{"formula": "hexagonal Zr₂N₂Te", "sg": "P6₃/mmc", "case": "(0001) in-plane biaxial strain of +2%, no out-of-plane cell relaxation", "xc": "PET-MAD-S 1.6 (machine-learned potential)", "strain-induced change in total energy [meV atom⁻¹]": 12.93, "mean in-plane stress σ_∥ (positive = tensile) [GPa]": 5.932}
{"formula": "In2Al3P5", "sg": "I-4m2", "case": "at 3 GPa", "xc": "DFT-r2SCAN", "remark": "without LO-TO splitting", "ω_max(Γ) [cm⁻¹]": 467}
{"formula": "cubic SrPdAg₄", "sg": "F4̄3m", "xc": "DFT-PBEsol", "lowest Γ-point phonon frequency excluding acoustic modes (imaginary reported as negative) [cm⁻¹]": 38.37, "electron-phonon coupling parameter": 0.310, "conduction-electron mean free path at 300 K [nm]": 11.49}
{"formula": "chalcopyrite cadmium germanium phosphide", "xc": "DFT (LDA)", "atomic volume [Å³ per atom]": 21.8, "lab value": "volume 22.15 Å³/atom (diffraction)"}
{"formula": "PbFCl-type BaFCl", "xc": "vdW-DF-cx", "calculated minimum vertical band gap [eV]": 5.845}
{"formula": "cubic Na₂BiIO₆", "sg": "Fm3̄m", "xc": "DFT-PBEsol", "average electron effective mass [m_e]": 0.28}
{"formula": "rhombohedral ordered Cd₀.₅Zn₀.₅S₀.₇₅Te₀.₂₅", "sg": "R3m", "xc": "PET-OMAD-S+D3(BJ) (machine-learned potential)", "remark": "without LO-TO splitting", "ω_max(Γ) [cm⁻¹]": 341}
{"formula": "fergusonite LuNbO4", "sg": "C2/c", "case": "+2% biaxial strain in the (001) plane", "xc": "DFT-HSE06", "lowest Γ-point phonon frequency excluding acoustic modes (imaginary reported as negative) [cm⁻¹]": 101.1}